Calculated properties

CoPd2Au6Zn9 in P-31m, no. 162 by r²SCAN => maximum local magnetic moment 1.80 Bohr magnetons, spontaneous magnetization 0.08 T, Fermi-level spin polarization magnitude 3 %, energy change from FM to the most stable non-FM ordering 15 meV per magnetic atom
manganic oxide in C2/c, no. 15 by r²SCAN+U => maximum local magnetic moment 3.29 Bohr magnetons, spontaneous magnetization 0.00 T, energy change from FM to the most stable non-FM ordering -14.7 meV per magnetic atom; vs measured: Mn2O3 (Pbca): ordered moment 3.3 μB (for Mn, 2 K, neutron powder diffraction)